compound  symmetry  system  method  remark  mean atomic volume [A^3/atom]  expt.
ordered Mg0.5Cd0.5SiP2  I-4  -  PBEsol+D3(BJ)  -  20.3  -
CuAl2  I41/amd  -  DFT-PBEsol  -  14.8  CuAl2 (I4/mcm): volume = 14.96 Å³/atom (diffraction)
LaRh2Zn4  I4/mmm  -  DFT-PBEsol  -  15.9  -
VS2  P42/mnm  -  hybrid DFT (HSE06)  -  16.9  -
L21 Ru2VSi  -  at 10 GPa  r²SCAN-L  not the ground state  12.6  -
Na2SeI4  I4/mmm  -  LAK  -  38.5  -
Sn5PbSe6  C2/m  -  DFT-PBEsol  -  26.6  -
InCa2KCl6  R3  -  DFT-PBEsol  -  28.9  -
ordered Ga0.4Al0.6P0.6As0.4  Imm2  at 3 GPa  DFT (r2SCAN)  -  20.6  -
TaPt3  Pm-3m  -  DFT (r2SCAN)  -  15.7  TaPt3 (Pmmn): volume = 15.39 Å³/atom (diffraction)
SnO  Pmn21  -  rVV10  -  19.6  SnO (P4/nmm): volume = 18.13 Å³/atom (296 K, diffraction)
chalcopyrite CuGaTe2  I-42d  -  MACE-MPA-0+D3(BJ) (machine-learned potential)  -  27.1  -
NbCaNO2  I4cm  -  DFT-PBEsol  -  12.2  -
PtCoF6  R-3  at 3 GPa  vdW-DF-cx  -  11.2  PtCoF6 (R-3) at ambient pressure: volume = 12.46 Å³/atom (diffraction)
Al4P2AsSb  R3m  -1.5% biaxial strain in the (0001) plane  DFT (r2SCAN)  -  22.6  -
BeZnSe2  I-42d  -  DFT-PBEsol  -  19.5  -